PBE+D3(BJ) predicts that orthorhombic SbBr4 (Cmmm, no. 65) (constrained to the SbI4 lattice) has a computed energy band gap of 0.0 eV.

hybrid DFT (HSE06) gives TeI2 (P42/mnm) a computed energy band gap of 1.3 eV.

PW91 gives monoclinic PbCd3Se4 (Cm, no. 8) a computed energy band gap of 1.2 eV.

HSE06@PBE predicts that monoclinic MgZnO2 (Cm, no. 8) (at p = 2 GPa) has a computed energy band gap of 3.8 eV. In the lab, MgZnO2 (alloy, P63mc) shows a band gap of 4.5 eV (film).

DFT-PBE predicts that trigonal Ag4AlGa3O8 (P-3m1, no. 164) has a computed energy band gap of 0.8 eV.

DFT-PBE predicts that trigonal InCuSnBi (P3m1, no. 156) has a computed energy band gap of 0.0 eV.

HSE06@PBE predicts that CsKBrI (P4mm) (+2% biaxial strain in the (100) plane, other dimensions held) has a computed energy band gap of 4.9 eV.

revTPSS gives MgHg2S2Se (P3m1) (remark: doubtful: so small a gap may close between the k-points) a computed energy band gap of 0.1 eV.